Calculated properties

HSEsol run on BiF3 (Cmcm) finished: computed energy gap = 6.3 eV
mTASK run on tetragonal PbAgOBr (P4/nmm, tetragonal) finished: computed energy gap = 1.3 eV
SCAN+rVV10 run on monoclinic ZrS3 (P2_1/m, monoclinic) finished: computed energy gap = 1.4 eV; vs measured: optical gap 2.0 eV (rounded literature value)
HSE06 run on W2S3 (P21/m), +1% biaxial strain in the (001) plane finished: computed energy gap = 0.0 eV
revTPSS run on trigonal NbGeC2 (P3m1, trigonal), +2% biaxial strain in the (0001) plane, other dimensions held finished: computed energy gap = 0.0 eV
HSE06 run on tetragonal SnAuCu (I4/mmm, tetragonal), +3.6% uniaxial strain along [100], other dimensions held finished: computed energy gap = 0.0 eV
PBEsol run on tetragonal CoLaGe3 (I4mm, tetragonal), +2% biaxial strain in the (001) plane, other dimensions held finished: computed energy gap = 0.0 eV; vs measured: unstrained CoLaGe3 (I4mm): band gap 0 eV (a metal, no gap)
PBEsol run on rhombohedral InAgSeTe (R3m, rhombohedral), -1.2% biaxial strain in the (0001) plane finished: computed energy gap = 0.0 eV
HSE06+D3(BJ) run on CuBiSeTe (R-3m) finished: computed energy gap = 0.9 eV
HSE06+D3(BJ) run on trigonal W3NbS7Te (P3m1, trigonal) finished: computed energy gap = 0.0 eV
HSE06 run on tetragonal ZnK2Cl2Br2 (I4/mmm, tetragonal) finished: computed energy gap = 4.1 eV
PBEsol+SOC run on orthorhombic NiCe (Cmcm, orthorhombic) finished: computed energy gap = 0.0 eV; vs measured: band gap 0 eV (a metal, no gap)
SCAN0 run on C12H11Cl3CoN6 (P-1), at 1 GPa finished: computed energy gap = 4.7 eV
HSE06+D3(BJ) run on monoclinic C6N4 (P2_1/c, monoclinic), +1.6% biaxial strain in the (010) plane, other dimensions held finished: computed energy gap = 3.1 eV
HSE06 run on hexagonal AlCu2Ti (P6_3/mmc, hexagonal) finished: computed energy gap = 0.0 eV
vdW-DF-cx run on tetragonal Sc2LaMg3 (P4/mmm, tetragonal) finished: computed energy gap = 0.0 eV
HSE06 run on rhombohedral InPd6 (R-3, rhombohedral), on the lattice of Au6In finished: computed energy gap = 0.0 eV
rVV10 run on monoclinic C13H10N4O5 (C2, monoclinic), at 0.5 GPa finished: computed energy gap = 1.6 eV
HSE06 run on trigonal PtPdMnO6 (P-31c, trigonal), spins alternating (0001) planes finished: computed energy gap = 2.7 eV
HSE06 run on monoclinic In2Au6Ge (C2/m, monoclinic) finished: computed energy gap = 0.0 eV
HSE06 run on monoclinic Ni5Pt3Ge3Si5 (Cm, monoclinic) finished: computed energy gap = 0.0 eV
HSE06 run on hexagonal Ni3RuSiGe (P-6m2, hexagonal) finished: computed energy gap = 0.0 eV
DD-r²SCANH run on tetragonal Al5As4Sb (I-4, tetragonal) finished: computed energy gap = 2.1 eV
HSE06 run on La2Ni2SnSiN2 (P4mm) finished: computed energy gap = 0.0 eV